Q: What does r²SCAN give for K2CoF6 [Fm-3m]?
A: The cell volume per atom is 15 Å³ per atom.

Q: What does HSE give for Sc4Co5RhSn4 [Pm]?
A: The cell volume per atom is 16 Å³ per atom.

Task: estimate the GFN1-xTB (tight binding) result for Nb₁₂SeS₃ [Fm3̄].
Answer: cell volume per atom 19 Å³ per atom

Task: estimate the r²SCAN0 result for Pb₃Se₂S [Cmcm].
Answer: cell volume per atom 29 Å³ per atom

Task: estimate the SevenNet-l3i5 (machine-learned potential) result for RuPdGeSi [Pmn21].
Answer: cell volume per atom 15 Å³ per atom

Q: What does SOGGA11 give for CdHg₂S₃ [Cc]?
A: The cell volume per atom is 28 Å³ per atom.

Task: estimate the SevenNet-0 (machine-learned potential) result for Ta₂NiPd₃Au₂ [C222].
Answer: cell volume per atom 16 Å³ per atom

Task: estimate the PET-OMat-S (machine-learned potential) result for Nb₂MnIr₃ [P2/m].
Answer: cell volume per atom 15 Å³ per atom

Q: What does GGA-PBEsol give for Mg₄Ti₂SiGeN₈ [Pm]?
A: The cell volume per atom is 12 Å³ per atom.

Q: What does HSE give for InGaS₂ [C2/c]?
A: The cell volume per atom is 26 Å³ per atom.

Q: What does r²SCAN give for Cs2LiAgCl4 [P4mm]?
A: The cell volume per atom is 30 Å³ per atom.

Task: estimate the PET-OMat-S (machine-learned potential) result for Zr2Co2Sn [Cmmm].
Answer: cell volume per atom 18 Å³ per atom

Task: estimate the MACE-MPA-0 (machine-learned potential) result for TiCu₃ [Pm3̄m].
Answer: cell volume per atom 13 Å³ per atom

Q: What does PET-OMat-S (machine-learned potential) give for Li₃TaNb₂Co₃Al₃ [Cc]?
A: The cell volume per atom is 14 Å³ per atom.

Q: What does SevenNet-l3i5 (machine-learned potential) give for BaPtIn₂ [P2₁/m]?
A: The cell volume per atom is 28 Å³ per atom.

Q: What does LDA give for KAu2AsO4 [I-42m]?
A: The cell volume per atom is 14 Å³ per atom.

Task: estimate the r²SCAN result for Ta2InSe2S2 [Imm2].
Answer: cell volume per atom 23 Å³ per atom

Q: What does EAM (force field) give for Co₂CuAg₃Al₄ [Amm2]?
A: The cell volume per atom is 15 Å³ per atom.

Q: What does HISS give for Co6HfGe4 [P-6m2]?
A: The cell volume per atom is 12 Å³ per atom.

Q: What does PET-OMat-S (machine-learned potential) give for Mn₁₁FePt₄Pd₂Ni₂ [I4mm] (remark: doubtful: it relaxed to a cell whose proportions differ from the given one's by over 8%)?
A: The cell volume per atom is 14 Å³ per atom.

Task: estimate the WC result for Sc₆AlGaO [F4̄3m].
Answer: cell volume per atom 18 Å³ per atom

Q: What does PET-OMAD-S (machine-learned potential) give for LiSn₃BiTe₅ [R3m]?
A: The cell volume per atom is 30 Å³ per atom.

Q: What does r²SCAN+D3(BJ) give for rock salt HfN [Fm3̄m]?
A: The cell volume per atom is 11 Å³ per atom.
Measurements on HfN (Fm-3m) find a volume of 11.53 Å³/atom (diffraction).

Task: estimate the r²SCAN result for Sn5SSe4 [C2/m].
Answer: cell volume per atom 27 Å³ per atom